When ZrCoP (space group F-43m) is calculated with GGA-PBEsol (remark: without LO-TO splitting), the highest phonon wavenumber at q = 0 (without LO–TO splitting) is 303 cm⁻¹. We ran MACE-MPA-0 (machine-learned potential) on SrBaOsO4 (space group I4mm) (remark: without LO-TO splitting) and found that its highest phonon wavenumber at q = 0 (without LO–TO splitting) is 660 cm⁻¹. We ran PET-OMAD-S (machine-learned potential) on NbSi (space group Cmmm) (remark: without LO-TO splitting) and found that its highest phonon wavenumber at q = 0 (without LO–TO splitting) is 396 cm⁻¹. When HfTi2VO8 (space group Pmmm) is calculated with MACE-MPA-0 (machine-learned potential) (remark: without LO-TO splitting), the highest phonon wavenumber at q = 0 (without LO–TO splitting) is 783 cm⁻¹. When La2PtZn (space group P4/mmm) is calculated with PET-OMat-S (machine-learned potential) (remark: without LO-TO splitting), the highest phonon wavenumber at q = 0 (without LO–TO splitting) is 117 cm⁻¹. When YScGaN3 (space group P3m1) is calculated with GGA-PBEsol (remark: without LO-TO splitting), the highest phonon wavenumber at q = 0 (without LO–TO splitting) is 612 cm⁻¹. In experiments on unstrained ZrTiO4 (zirconium titanate, Zr/Ti disordered, Pbcn), the highest zone-centre phonon is 790 cm⁻¹ (powder, Raman spectroscopy). When ZrTiO4 (zirconium titanate) (space group I-4m2) (-0.5% uniaxial strain along [110]) is calculated with SevenNet-l3i5 (machine-learned potential) (remark: without LO-TO splitting), the highest phonon wavenumber at q = 0 (without LO–TO splitting) is 641 cm⁻¹. We ran r²SCAN on PdTe2 (palladium ditelluride) (space group Pa-3) (remark: without LO-TO splitting) and found that its highest phonon wavenumber at q = 0 (without LO–TO splitting) is 147 cm⁻¹. We ran PET-OMat-S (machine-learned potential) on B2 PdTi (remark: without LO-TO splitting) and found that its highest phonon wavenumber at q = 0 (without LO–TO splitting) is 166 cm⁻¹. When YAgSn (space group P-62m) is calculated with PET-OMAD-S (machine-learned potential) (remark: without LO-TO splitting), the highest phonon wavenumber at q = 0 (without LO–TO splitting) is 181 cm⁻¹. When NiSi (Pnma) is measured, the highest zone-centre phonon is 398 cm⁻¹ (film, Raman scattering at room temperature). When NiSi (space group Pmmn) is calculated with DFT-LDA (remark: without LO-TO splitting), the highest phonon wavenumber at q = 0 (without LO–TO splitting) is 432 cm⁻¹. We ran PBE+D3(BJ) on MoSeTe (space group P-6m2) (-2.25% biaxial strain in the (0001) plane) (remark: without LO-TO splitting) and found that its highest phonon wavenumber at q = 0 (without LO–TO splitting) is 344 cm⁻¹.